Calculated properties

| Crystal | Space group | System | Functional | Remark | Volume per atom [Å³/atom] | experiment |
|---|---|---|---|---|---|---|
| Ag3In2GaTe6 | C2 | - | SevenNet-0 (machine-learned potential) | - | 34 | - |
| BN | P-6m2 | - | GFN1-xTB (tight binding) | - | 9 | BN (F-43m): volume 5.91 Å³/atom (diffraction) |
| Al5P2As2Bi | R3m | -1% biaxial strain in the (0001) plane | DFT-PBEsol | - | 23 | - |
| HfZrCB | P4/mmm | - | DFT-r2SCAN | - | 13 | - |
| TaGaSeCl4 | C2 | - | DFT (LDA) | - | 23 | - |
| Mo2PtAg | Pmm2 | - | SevenNet-0 (machine-learned potential) | - | 16 | - |
| Nb4WCr | P4/mmm | - | DFT-HSE06 | - | 16 | - |
| Mg3PtSi3Ge2 | P-62m | - | DFT-PBEsol | - | 17 | - |
| VS2 | R3m | ε_[1-100] = -3.6%, uniaxial | DFT (LDA) | doubtful | 15 | - |
| InAl2GaP2Bi2 | Amm2 | - | PET-OMat-S (machine-learned potential) | - | 28 | - |
| rock-salt GaTe | Fm-3m | +0.75% biaxial strain in the (001) plane | optB88-vdW | - | 26 | unstrained GaTe (C2/m): volume 29.94 Å³/atom (diffraction) |
| SnGe | F-43m | (110) in-plane biaxial strain of -0.75% | GFN1-xTB (tight binding) | - | 28 | - |